Computed values

Cd5HgS6 (P3m1), +3.38% shear strain between [0001] and [11-20] / HSE06@PBE / calculated bandgap energy 1.54 eV
CdPbSeTe (P3m1) / HSE06+D3(BJ) / calculated bandgap energy 1.23 eV
Al₄AsSb₃ (R3m) / GGA-PBEsol / calculated bandgap energy 0.37 eV
orthorhombic ZnGeN2 (Pna21), +1.5% biaxial strain in the (001) plane / revPBE / calculated bandgap energy 1.88 eV [observed: unstrained ZnGeN2 (Pna21): band gap = 3.3 eV (approximate value)]
α-cristobalite SiO2 (P41212), at 6 GPa / r²SCAN+rVV10 / calculated bandgap energy 6.72 eV [observed: SiO2 (quartz, P3121) at ambient pressure: band gap = 9.0 eV (approximate)]
elpasolite Cs₂NaYCl₆ / HSE06@PBE / calculated bandgap energy 6.74 eV
In3GaN4 (P3m1) / LDA / calculated bandgap energy 0.00 eV
Sc₂InN₃ (P3̄m1), applied [0001]–[11̄00] shear of +3.6% / HSE / calculated bandgap energy 1.49 eV
reidite (ZrSiO₄) / PBE0@PBE / calculated bandgap energy 7.17 eV [observed: ZrSiO4 (amorphous): band gap = 6.0 eV]
Ta₃SnSe₈, isolated sheet / rSCAN / calculated bandgap energy 0.00 eV
TiMo₄ (R3̄m), at 6 GPa / GGA-PBE / calculated bandgap energy 0.00 eV
W₆C₅ (C2/m) / RPBE / calculated bandgap energy 0.00 eV
YB₆ (Pm3̄m) / PBEsol+SOC / calculated bandgap energy 0.00 eV
ferroelectric orthorhombic ZrO₂, +2.4% strain along [100], no Poisson relaxation / LDA / calculated bandgap energy 3.79 eV [observed: unstrained ZrO2 (P21/c): band gap = 5.5 eV]
Y₃Si₆N₁₁ (P4bm), at 6 GPa / HSE06@PBE / calculated bandgap energy 4.43 eV
AuCuIn₈ (C222), -3% (001) biaxial strain / GGA-PBE / calculated bandgap energy 0.00 eV
Cs₃ScI₆ (Fm3̄m) / SCAN / calculated bandgap energy 2.86 eV
La₂Si₂O₇ (P2₁/m), +1% (001) biaxial strain / HSE / calculated bandgap energy 6.67 eV
NbWO₄ (Cmmm) / AM05 / calculated bandgap energy 0.00 eV
RbNbO₃ (P4mm) / GW (G0W0 from PBE) / calculated bandgap energy 3.20 eV
Cd₅S₄Te (R3m), ε_[0001] = -0.75%, uniaxial / GGA-PBEsol / calculated bandgap energy 0.00 eV [observed: CdS0.8Te0.2 (alloy, wurtzite, P63mc): optical gap = 2.0 eV (film, direct allowed transition, optical transmission)]
stannite-type Cu₂CdSiTe₄ / GGA-PBEsol / calculated bandgap energy 0.34 eV
CrFePd₆ (I4mm), +1.5% strain along [110], no Poisson relaxation / LDA / calculated bandgap energy 0.00 eV
WMoSe₄ (P6̄m2) / GW (G0W0 from LDA) / calculated bandgap energy 1.25 eV [observed: Mo0.5W0.5Se2 (monolayer, P63/mmc): optical gap = 1.57 eV (monolayer, 300 K, photoluminescence)]
AuBiZr₂O₆ (P4/mmm) / SCAN / calculated bandgap energy 0.00 eV
Sc₃InN₄ (C2/m) / HSE / calculated bandgap energy 2.07 eV
GaAl₂InO₆ (R3), applied [11̄00]–[0001] shear of +0.75% / HSE06@PBE / calculated bandgap energy 4.93 eV
TaNbSSe₃ (P3m1) / LDA / calculated bandgap energy 0.00 eV
AlBN₂ (P6̄m2) / LDA / calculated bandgap energy 2.53 eV
SnSiO4 (I-4), +0.5% biaxial strain in the (110) plane / GGA-PBEsol / calculated bandgap energy 3.25 eV
InAlN₂ (P3m1), in the GaAlN₂ lattice / PBEsol0 / calculated bandgap energy 3.31 eV [observed: Al0.5In0.5N (alloy, wurtzite, P63mc): optical gap = 2.56 eV (film, sputtered on sapphire, degenerate n-type 10^20-10^21 cm-3, Burstein-Moss shifted)]
CrFeB₈ (P2/m), +2.4% equibiaxial strain in (001), other strain components zero / LDA / calculated bandgap energy 0.00 eV